DFT results

## ordered Sc0.5Ga0.25Al0.25N [Cm]
GGA-PBEsol results
remark: doubtful: it includes the strain energy of another functional's geometry
excess enthalpy over a mechanical mixture of C2/m Sc3AlN4 and C2/m Ga3AlN4: 26.95 meV per atom

## ordered YSc0.5In0.5N2 [I-4m2], substitutional Si impurity at the N site (Si_N) (next to 1 In, 2 Sc and 3 Y), 1 in 16
r²SCAN results
remark: doubtful: it includes the strain energy of another functional's geometry
energy of substitution: 5.93 eV

## AuIn2Sb3 [Imm2]
GGA-PBE results
electronic DOS in a window of about ±0.2 eV centered on the Fermi energy: 0.440 states/eV per atom

## WNbS4 [P-6m2], neutral Nb monovacancy (V_Nb), 24-atom cell, from the pure elements
PBE+D3(BJ) results
defect formation energy: 5.77 eV

## Si4CGe3 [R3m]
r²SCAN results
a: 3.733 Å
lattice constant c: 36.78 Å

## (001)-oriented cubic tantalum carbide surface, 8.9 Å film
LDA results
electronic DOS in a window of about ±0.2 eV centered on the Fermi energy: 0.313 states/eV per atom

## ordered Sn0.5Ge0.25Si0.25 [R3m]
r2SCAN+D3(BJ) results
theoretical band gap: 0.25 eV

## (110)-oriented Al2NiCo surface [P4/mmm], 6.1 Å film
MACE-MPA-0 (machine-learned potential) results
surface formation energy: 1.78 J m⁻²

## vulcanite (copper monotelluride), freestanding sheet, 2 layers
PBE+D3(BJ) results
cleaving energy: 0.58 J m⁻²

## BiSb3Se3Te3 [Cm], freestanding sheet, 1 layer
PBE0@PBE results
conduction band minimum below the vacuum level: 4.14 eV

## Ba3Si4 [P42/mnm]
r²SCAN results
formation enthalpy: -0.51 eV/atom
experimental value: formation enthalpy -354.9 kJ/mol (powder, Knudsen effusion vapour pressures)

## (100)-oriented Si3CSn2 surface [Imm2], 11.2 Å film
r²SCAN results
remark: doubtful: it includes the strain energy of another functional's geometry
surface formation energy: 0.60 J m⁻²